Simulation summary

When Sr<sub>2</sub>Zn<sub>6</sub>Si<sub>3</sub> (strontium zinc silicide) (space group P-62m) is calculated with r2SCAN meta-GGA, the bulk modulus is 68 GPa.

When the Sc-Ni-Pt compound Sc<sub>2</sub>NiPt<sub>3</sub> (space group Cmmm) is calculated with r2SCAN meta-GGA, the bulk modulus is 179 GPa.

We ran r2SCAN meta-GGA on the Fe-Co compound Fe<sub>11</sub>Co<sub>5</sub> (space group P4/mmm) and found that its bulk modulus is 197 GPa.

We ran r2SCAN+rVV10 on strontium subnitride (space group R-3m) and found that its bulk modulus is 28 GPa. When it is measured, the bulk modulus is 33 GPa (synchrotron powder XRD in a diamond-anvil cell at room temperature).

When Na<sub>3</sub>Fe<sub>2</sub>SbO<sub>6</sub> (space group C2/m) is calculated with r2SCAN+U, the bulk modulus is 107 GPa.

When the Dy-Mn-Ga compound DyMnGa (space group P-62m) is calculated with r2SCAN meta-GGA, the bulk modulus is 75 GPa.

We ran r2SCAN meta-GGA on Ba<sub>2</sub>ScInO<sub>6</sub> (barium scandium indium oxide) (space group Fm-3m) and found that its bulk modulus is 120 GPa.

We ran r2SCAN meta-GGA on Fe2Si (space group P-3m1) and found that its bulk modulus is 241 GPa.

We ran r2SCAN meta-GGA on Hf4C2N (space group C2/m) and found that its bulk modulus is 206 GPa.

We ran r2SCAN meta-GGA on Fe<sub>2</sub>NiAuN (iron nickel gold nitride) (space group P4/mmm) and found that its bulk modulus is 190 GPa.

When ordered Hf<sub>0.5</sub>Zr<sub>1.5</sub>CTe (space group P3m1) is calculated with r2SCAN meta-GGA, the bulk modulus is 144 GPa.

We ran r2SCAN+rVV10 on CH<sub>3</sub>CsN<sub>2</sub>O (space group P2<sub>1</sub>2<sub>1</sub>2<sub>1</sub>) and found that its bulk modulus is 24 GPa.

We ran r2SCAN meta-GGA on Zr13Ti2 (space group P-1) and found that its bulk modulus is 99 GPa.

We ran r2SCAN meta-GGA on LaRh2SbP (space group P4/nmm) and found that its bulk modulus is 137 GPa.

When the Mo-Ru-Al compound MoRu<sub>3</sub>Al<sub>2</sub> (space group P4/mmm) is calculated with r2SCAN meta-GGA, the bulk modulus is 241 GPa.

When the V-Rh-Pt compound V<sub>3</sub>Rh<sub>2</sub>Pt (space group P4/mmm) is calculated with r2SCAN meta-GGA, the bulk modulus is 232 GPa.